Computed values

Zr2VFe3 in R-3m, rhombohedral; MS-PBEl (remark: doubtful); average DOS within approximately ±0.2 eV of the Fermi level: 0.814 states/eV per atom; electron spin polarization in an energy window around EF: -1.21 %; maximum site-projected spin moment: 1.799 μB
TaAu2 in P63/mmc, hexagonal, in the TaRh2 lattice; r²SCAN; average DOS within approximately ±0.2 eV of the Fermi level: 0.525 states/eV per atom
Sb3GaN4 in P3m1, trigonal; LAK; average DOS within approximately ±0.2 eV of the Fermi level: 0.294 states/eV per atom
FeCr2S4 in C2/m, monoclinic, -1.6% biaxial strain parallel to (001); OFR2; average DOS within approximately ±0.2 eV of the Fermi level: 0.632 states/eV per atom
B2 MnPd in Pm-3m, -2.4% biaxial strain in the (001) plane; GGA-PBEsol (remark: not the ground state); average DOS within approximately ±0.2 eV of the Fermi level: 0.522 states/eV per atom; average Fermi velocity: 4.908 10⁵ m/s; electron spin polarization in an energy window around EF: -51.98 %; maximum site-projected spin moment: 3.974 μB; average in-plane stress (tensile positive): 1.265 GPa [measured: unstrained MnPd (P4/mmm): ordered moment = 4.4 μB (for Mn, neutron diffraction)]
Sc2FeCuCo4C2 in I4/mmm, tetragonal, under 8 GPa; vdW-DF3-opt1; average DOS within approximately ±0.2 eV of the Fermi level: 0.559 states/eV per atom
ScNb2B6 in P6/mmm, hexagonal; r2SCAN+rVV10; average DOS within approximately ±0.2 eV of the Fermi level: 0.205 states/eV per atom
TiTa2Al4 in I4/mmm, tetragonal; HSE (remark: doubtful: the average over energy may be far from the value at the Fermi level itself, and can even change the other way); average DOS within approximately ±0.2 eV of the Fermi level: 0.221 states/eV per atom
CrNi5 in Cmmm, orthorhombic, in the WNi5 lattice; vdW-DF-C09; average DOS within approximately ±0.2 eV of the Fermi level: 1.679 states/eV per atom; electron spin polarization in an energy window around EF: 39.73 %; maximum site-projected spin moment: 1.764 μB
Sc3CoAl3Si2 in P-62m, hexagonal; HSE; average DOS within approximately ±0.2 eV of the Fermi level: 0.226 states/eV per atom
D022 Pd3In, +2% biaxial strain parallel to (110), zero out-of-plane strain; r²SCAN; average DOS within approximately ±0.2 eV of the Fermi level: 0.385 states/eV per atom; average Fermi velocity: 6.910 10⁵ m/s; ΔE vs. the undeformed cell: 13.21 meV per atom; average in-plane stress (tensile positive): 6.247 GPa
RbMoSeO6 in P312, +3% uniaxial strain along [11-20], other dimensions held; r²SCAN; average DOS within approximately ±0.2 eV of the Fermi level: 0.187 states/eV per atom; ΔE vs. the undeformed cell: 6.397 meV per atom; σ_uniaxial (tensile > 0): 4.622 GPa
NbTa2Ge2Si4 in C222, orthorhombic; AM05; average DOS within approximately ±0.2 eV of the Fermi level: 0.366 states/eV per atom
Rb2PdF5 in P4/mmm, tetragonal, +2.4% biaxial strain parallel to (100); HSE; average DOS within approximately ±0.2 eV of the Fermi level: 0.058 states/eV per atom; ΔE vs. the undeformed cell: 5.107 meV per atom; average in-plane stress (tensile positive): 1.597 GPa
LaBiRuAlO6 in R3, rhombohedral; r2SCAN+D3(BJ); average DOS within approximately ±0.2 eV of the Fermi level: 0.406 states/eV per atom; electron spin polarization in an energy window around EF: -99.90 %; maximum site-projected spin moment: 0.650 μB
ZrRuRh2B in P4/mmm, tetragonal; r²SCAN; average DOS within approximately ±0.2 eV of the Fermi level: 0.578 states/eV per atom; direction-averaged ωp: 3.628 eV; bare in-plane plasma frequency ωp,ab: 3.204 eV; intraband plasma frequency ωp (E ∥ c): 4.354 eV; direction-averaged ρλ: 13.48 10⁻¹⁶ Ω m²; product of resistivity and electron mean free path in the ab plane: 17.32 10⁻¹⁶ Ω m²
1T-NbSe2 in P-3m1, trigonal, under 4 GPa; DFT-LDA; average DOS within approximately ±0.2 eV of the Fermi level: 0.515 states/eV per atom; average Fermi velocity: 5.499 10⁵ m/s
RhPdAg4 in Pmmm, orthorhombic; AM05; average DOS within approximately ±0.2 eV of the Fermi level: 0.559 states/eV per atom; electron spin polarization in an energy window around EF: -26.10 %; maximum site-projected spin moment: 0.553 μB
SrNbNiAs2 in I-4m2, tetragonal; r2SCAN+rVV10; average DOS within approximately ±0.2 eV of the Fermi level: 0.737 states/eV per atom
NbNi2 in I4/mmm; BLYP; average DOS within approximately ±0.2 eV of the Fermi level: 0.629 states/eV per atom; average Fermi velocity: 3.270 10⁵ m/s; G_VRH: 50.23 GPa; VRH Young's modulus: 137.3 GPa; single-crystal elastic constant C11: 206.2 GPa; single-crystal elastic constant C12: 178.3 GPa
alpha-TiPt, +2% biaxial strain parallel to (001), zero out-of-plane strain; r²SCAN; average DOS within approximately ±0.2 eV of the Fermi level: 0.927 states/eV per atom; average Fermi velocity: 3.421 10⁵ m/s; ΔE vs. the undeformed cell: 18.25 meV per atom; average in-plane stress (tensile positive): 8.881 GPa
Cu2GeS2Se in Imm2, orthorhombic, -1% biaxial strain parallel to (001); GGA-PBEsol; average DOS within approximately ±0.2 eV of the Fermi level: 0.058 states/eV per atom; ΔE vs. the undeformed cell: 1.132 meV per atom; average in-plane stress (tensile positive): -0.969 GPa
LaAuGe2 in R-3m, rhombohedral; DFT-LDA; average DOS within approximately ±0.2 eV of the Fermi level: 0.236 states/eV per atom; average Fermi velocity: 5.523 10⁵ m/s
TaRu4CN4 in P3m1, trigonal; HSE; average DOS within approximately ±0.2 eV of the Fermi level: 0.531 states/eV per atom
SbBP2 in P3m1, trigonal; HSEsol; average DOS within approximately ±0.2 eV of the Fermi level: 0.280 states/eV per atom
Sc2GaP in Cmcm, orthorhombic, +1% biaxial strain parallel to (001), zero out-of-plane strain; optPBE-vdW; average DOS within approximately ±0.2 eV of the Fermi level: 0.584 states/eV per atom; ΔE vs. the undeformed cell: 2.019 meV per atom; average in-plane stress (tensile positive): 1.728 GPa
anti-ThCr2Si2-type Gd2BiO2, +2% biaxial strain parallel to (001); PBEsol+SOC; average DOS within approximately ±0.2 eV of the Fermi level: 0.163 states/eV per atom; maximum site-projected spin moment: 6.724 μB; maximum on-site orbital magnetic moment (absolute value): 0.033 μB
Mn2AlB2 MAB phase, +3% biaxial strain parallel to (001); BEEF-vdW; average DOS within approximately ±0.2 eV of the Fermi level: 0.527 states/eV per atom; electron spin polarization in an energy window around EF: 19.17 %; maximum site-projected spin moment: 0.524 μB; ΔE vs. the undeformed cell: 25.04 meV per atom; average in-plane stress (tensile positive): 13.74 GPa [measured: unstrained Mn2AlB2 (Cmmm): ordered moment = 0.71 μB (for Mn, 1.6 K, neutron powder diffraction)]
rhombohedral Bi in R-3m; HSE12; average DOS within approximately ±0.2 eV of the Fermi level: 0.036 states/eV per atom
PtRh in R-3m, rhombohedral; HSE03; average DOS within approximately ±0.2 eV of the Fermi level: 1.217 states/eV per atom; average Fermi velocity: 5.466 10⁵ m/s
WRu3Al2 in P4/mmm, tetragonal, -1% biaxial strain parallel to (100); GGA-PBEsol; average DOS within approximately ±0.2 eV of the Fermi level: 0.541 states/eV per atom; average in-plane stress (tensile positive): -3.720 GPa
InAlO3 in Pm-3m, cubic; GGA-PBEsol; average DOS within approximately ±0.2 eV of the Fermi level: 0.284 states/eV per atom; G_VRH: 88.76 GPa; VRH Young's modulus: 231.1 GPa; single-crystal elastic constant C11: 294.6 GPa; single-crystal elastic constant C12: 144.5 GPa; single-crystal elastic constant C44: 99.30 GPa